First-principles data

- (110) ordered Zr<sub>0.5</sub>Ti<sub>0.5</sub>Si<sub>2</sub> surface (F222), 8.6 Å film: optB88-vdW work function Φ 4.2 eV
- TiSn<sub>2</sub>S<sub>3</sub>Se<sub>3</sub> (R3), ultrathin sheet, 1 layer: DFT-LDA (remark: doubtful: it includes the strain energy of another functional's geometry) enthalpy of formation -0.6 eV/atom
- (110) CaF2-type NiSi<sub>2</sub> surface, 7.7 Å film: DFT (PBE) density of states within about 0.2 eV of the Fermi energy 0.268 states/eV per atom
- BiSbSTe<sub>2</sub> (R3m), point defect Pb<sub>Sb</sub>, 1 in 7: PBE+D3(BJ) computed energy gap between occupied and unoccupied states 0.000 eV
- (110) Co<sub>2</sub>Cu<sub>2</sub>Al surface (Imm2), 4.1 Å film: DFT-LDA work function Φ 4.9 eV
- (100) beta-Ga<sub>2</sub>O<sub>3</sub> surface, 6.0 Å film: DFT (PBE) electron affinity (EA) 4.7 eV [experimental value: electron affinity 4 eV (single crystal, (100) face, photoemission spectroscopy)]
- (110) ordered RuGe<sub>0.5</sub>Si<sub>0.5</sub> surface (P4/mmm), 4.2 Å film: DFT (PBE) (remark: doubtful: it includes the strain energy of another functional's geometry) specific surface energy 1.6 J/m^2
- MgZnCl4 (P2/m), sheet, 1 layer: PBE+D3 electron affinity (EA) 3.3 eV
- ordered ZnS<sub>0.8</sub>Te<sub>0.2</sub> (I-4m2): r2SCAN meta-GGA enthalpy of formation -0.9 eV/atom
- ordered Sn<sub>1.5</sub>Ge<sub>1.5</sub>N<sub>4</sub> (R-3m), point defect v<sub>Ge</sub><sup>0</sup> (6-fold site), 28-atom cell: mBJ total magnetization of the cell 4 μB, highest spin magnetic moment among all atomic sites 0.486 μB
- ThCr2Si2-type BaPd2As2 (I4/mmm), neutral B interstitial, 25-atom cell: DFT (PBE) (remark: doubtful: the average over energy may be far from the value at the Fermi level itself, and can even change the other way) density of states within about 0.4 eV of the Fermi energy 0.420 states/eV per atom
- gamma-TiCu (P4/nmm), (100) surface, 4.7 Å film: DFT (PBE) ⟨d<sub>NN</sub>⟩ 2.586 Å, separation of the film's two opposite outermost atomic planes 2.981 Å, shortest interatomic distance d<sub>min</sub> 2.548 Å
- Na2ThF6 (P-62m), neutral Na vacancy, 27-atom cell: DFT (PBEsol) total magnetization of the cell 1 μB, highest spin magnetic moment among all atomic sites 0.084 μB
- (010) Pt<sub>2</sub>AgCu<sub>3</sub> surface (Amm2), 7.4 Å film: r2SCAN meta-GGA work function Φ 4.8 eV
- NbWReS<sub>6</sub> (Cm), ultrathin sheet, 1 layer: rev-vdW-DF2 electron affinity (EA) 4.5 eV
- CaY<sub>2</sub>Te<sub>2</sub>Se<sub>2</sub> (P2/m), point defect As<sub>Se</sub>, 1 in 8: DFT (PBEsol) energy of substitution 2.5 eV
- (001) NbPS surface (Immm), 6.0 Å film: r2SCAN meta-GGA density of states within about 0.2 eV of the Fermi energy 0.343 states/eV per atom
- PdSeS (Pca2<sub>1</sub>): DFT (PBEsol) (remark: doubtful) polycrystalline shear modulus in the Voigt-Reuss-Hill approximation 24.73 GPa, VRH-averaged elastic modulus E 63.01 GPa, Poisson's ratio from the Hill-averaged bulk and shear moduli 0.274, longitudinal sound velocity v<sub>l</sub> (polycrystalline) 3.606 km/s, polycrystalline transverse sound velocity 2.012 km/s, elastic-constant Debye temperature T<sub>D</sub> 246.9 K
- Ti3MoCN (C2): DFT (PBE) density of states within about 0.4 eV of the Fermi energy 0.546 states/eV per atom
- ordered W<sub>0.25</sub>Mo<sub>0.75</sub>O<sub>3</sub> (Cm): rev-vdW-DF2 mean atomic volume 13 Å3/atom
- Ta<sub>3</sub>Nb<sub>2</sub>VN<sub>6</sub> (P-6): vdW-DF-cx density of states within about 0.4 eV of the Fermi energy 0.168 states/eV per atom
- ordered Ta<sub>0.5</sub>Nb<sub>0.5</sub>MoAl<sub>6</sub> (Pmmm), point defect v<sub>Al</sub><sup>0</sup> (site 3 of 6), 32-atom cell, from the pure elements: PET-OMAD-S (machine-learned potential) E<sub>form</sub> 1.5 eV
- Ti<sub>3</sub>Co (Pm-3m): DFT (PBE) density of states within about 0.4 eV of the Fermi energy 1.708 states/eV per atom
- quartz (SiO<sub>2</sub>) (P3<sub>2</sub>21), (0001)-oriented surface, 10.9 Å film: PBEsol+D3 (remark: doubtful: it includes the strain energy of another functional's geometry) specific surface energy 2.4 J/m^2 [experimental value: SiO2 (quartz, P3121): mean surface energy 0.78 J/m² (powder)]